Calculations on wurtzite AlN with B on 16.7% of the cation sites (stress-free, one quasi-random Al40B8N48 cell) with HSE (remark: not checked against measurements) yield a lattice constant a of 3.017 Å and a lattice constant c of 4.835 Å. With r²SCAN, we obtain for Nb (space group Im-3m) a lattice constant a of 3.3034 Å. Experiment gives Nb (Im-3m) a = 3.301 Å (bcc, 298 K). With LDA, we obtain for wurtzite GaN with Y on 33.3% of the cation sites ((0001) film at -1% biaxial strain, one quasi-random Ga32Y16N48 cell) (remark: not checked against measurements) a lattice constant a of 3.333 Å and a lattice constant c of 5.304 Å. With LDA, we obtain for TiO2:Sc,H (rutile, 2 Sc_Ti + 2 H_i in 8 f.u.) (lowest-energy arrangement identified, zero stress, space group P1, ideal rutile cell setting with a ≤ b) (remark: not checked against measurements) a lattice constant a of 4.496 Å, a lattice constant b of 4.728 Å, a lattice constant c of 2.988 Å, a volume per formula unit of 31.76 Å³ and a largest deviation of a cell angle from 90° of 0.4 degrees. Calculations on ScAl (space group Pm-3m) with r²SCAN yield a lattice constant a of 3.372 Å. Calculations on (Ca, Si) co-doped layered hexagonal AlN with 12.5% Ca and 12.5% Si on the cation sites, layers held flat (no applied stress, one SQS realization with cell contents Al36Ca6Si6N48) with GGA-PBEsol (remark: not checked against measurements) yield a lattice constant a of 3.368 Å and a lattice constant c of 4.222 Å. Calculations on wurtzite AlN co-doped with Be (25% of cation sites) and Sn (25% of cation sites) (no applied stress, one SQS realization with cell contents Al24Be12Sn12N48) with r²SCAN (remark: not checked against measurements) yield a lattice constant a of 3.149 Å and a lattice constant c of 5.037 Å. With HSE, we obtain for polar orthorhombic (Pca21) ZrO2 with Nd on 12.5% of the cation sites and compensating vacancies on 3.12% of the O sites (no applied stress, one SQS realization with cell contents Zr28Nd4O62) (remark: not checked against measurements; the polar phase is strongly distorted) a lattice constant a of 5.262 Å, a lattice constant b of 5.126 Å and a lattice constant c of 5.173 Å. Calculations on polar orthorhombic (Pca21) HfO2 with Mg on 3.12% of the cation sites and compensating vacancies on 1.56% of the O sites (no applied stress, one SQS realization with cell contents Hf31MgO63) with GGA-PBEsol (remark: not checked against measurements) yield a lattice constant a of 5.221 Å, a lattice constant b of 5.015 Å and a lattice constant c of 5.053 Å. With r2SCAN+rVV10, we obtain for layered hexagonal (held flat) GaN with Sc on 33.3% of the cation sites (clamped to the wurtzite phase's (0001) plane at -3% biaxial strain, one quasi-random Ga32Sc16N48 cell) (remark: not checked against measurements) a lattice constant a of 3.200 Å and a lattice constant c of 5.607 Å. Calculations on an (010)-oriented 180° domain boundary in polar orthorhombic Hf0.944Si0.056O2, space group Pca2_1 (tetragonal distortion pattern preserved across the wall, polar layers aligned, single random configuration of 216 sites) with r2SCAN+rVV10 yield a lattice constant a (of a single domain) of 5.270 Å, a lattice constant b (of a single domain) of 4.989 Å and a lattice constant c (of a single domain) of 5.025 Å. Calculations on polar orthorhombic (Pca21) ZrO2 with Gd on 6.25% of the cation sites and compensating vacancies on 1.56% of the O sites ((001) film, +3% biaxial strain, one Zr30Gd2O63 SQS) with r2SCAN+rVV10 (remark: not checked against measurements) yield a lattice constant a of 5.435 Å, a lattice constant b of 5.240 Å and a lattice constant c of 5.037 Å. With r²SCAN, we obtain for Li4Sr3Sb4 (space group Immm) (axes a < b < c) (remark: without dispersion, so weakly bound layers or chains may lie too far apart) a lattice constant a of 4.825 Å, a lattice constant b of 7.521 Å and a lattice constant c of 15.877 Å. When it is measured, a = 4.88, b = 7.5, c = 15.84 Å (diffraction, on the paper's own axes). With r2SCAN+rVV10, we obtain for wurtzite AlN with 8.33% La on the cation sublattice ((0001) film, 0% biaxial strain, one Al44La4N48 SQS) (remark: not checked against measurements) a lattice constant a of 3.179 Å and a lattice constant c of 5.074 Å. Calculations on layered hexagonal (held flat) GaN with Lu on 16.7% of the cation sites (clamped to the wurtzite phase's (0001) plane at +2% biaxial strain, one quasi-random Ga40Lu8N48 cell) with LDA (remark: not checked against measurements) yield a lattice constant a of 3.302 Å and a lattice constant c of 4.796 Å. Calculations on yttrium-doped GaN, hexagonal BN-like polymorph with planarity enforced, 50% cation-site doping (no applied stress, one SQS realization with cell contents Ga24Y24N48) with r²SCAN (remark: not checked against measurements) yield a lattice constant a of 3.670 Å and a lattice constant c of 4.871 Å.